crystal  symmetry  experiment  method  result
NO2SY3  P6_3/mmc, #194  -  HSE06  computed direct gap Eg^dir 3.27 eV; theoretical density 4.89 g/cm^3; signed distance to the hull of all other phases (positive above) 102 meV atom⁻¹
As3LiSi2  Cmc2_1, #36  -  r²SCANh  computed direct gap Eg^dir 2.20 eV; computed SOC-corrected band gap 1.82 eV; theoretical density 3.70 g/cm^3; signed distance to the hull of all other phases (positive above) 28 meV atom⁻¹
CdCu2O4  P2/c, #13  -  HSE06  computed direct gap Eg^dir 2.09 eV
As2Ge2S7  Fdd2, #43  -  HSE06  computed direct gap Eg^dir 3.40 eV
zincblende CdSe  -  band gap = 1.7 eV (zincblende, 300 K)  r2SCAN  computed direct gap Eg^dir 1.04 eV
La2MgO6Sn  P2_1/c, #14  -  HSE06  computed direct gap Eg^dir 6.07 eV; computed SOC-corrected band gap 5.81 eV; theoretical density 6.63 g/cm^3; signed distance to the hull of all other phases (positive above) 1 meV atom⁻¹
Al2C2Mg3S2  P-3m1, #164  -  r²SCAN+rVV10  computed direct gap Eg^dir 3.31 eV
Pd3SnO8  Pm  -  HSE06  computed direct gap Eg^dir 2.54 eV
Ge8S3Tl4  P-3m1, #164  -  HSE06  computed direct gap Eg^dir 0.76 eV
Rb2Ga2O(AsO4)2  P-1  -  r2SCAN  computed direct gap Eg^dir 4.04 eV
Cd2HgSeTe2  Cmc2_1, #36  -  HSE06  computed direct gap Eg^dir 1.01 eV
santarosaite (B2CuO4)  -  optical gap = 4.0 eV (roughly, the edge of charge-transfer absorption, at an unstated temperature)  HSE06  computed direct gap Eg^dir 3.76 eV
Ge5P12Se5  Pm, #6  -  HSE06  computed direct gap Eg^dir 0.78 eV
BiH2Mn2SbSr2  P4mm, #99  -  HSE06  computed direct gap Eg^dir 1.33 eV; theoretical density 5.67 g/cm^3; signed distance to the hull of all other phases (positive above) -78 meV atom⁻¹
ordered Sn0.5Ge0.25Si0.25  P6_3mc, #186  -  HSE06  computed direct gap Eg^dir 0.42 eV
AlO6ScTe  P4_2nm, #102  -  HSE06  computed direct gap Eg^dir 4.28 eV; computed SOC-corrected band gap 4.29 eV
Cr5GaSe8  C2/m, #12  -  HSE06  computed direct gap Eg^dir 0.95 eV; computed SOC-corrected band gap 0.82 eV
AgCoNiO4  P2_1/m, #11  -  HSEsol  computed direct gap Eg^dir 1.65 eV; theoretical density 6.10 g/cm^3; signed distance to the hull of all other phases (positive above) 86 meV atom⁻¹
27R-CSi  R3m, #160  CSi (3C, F-43m): smallest direct gap = 6.0 eV (298 K)  HSE06  computed direct gap Eg^dir 4.20 eV
CaCdF4  I4_1/amd, #141  -  HSE06  computed direct gap Eg^dir 6.58 eV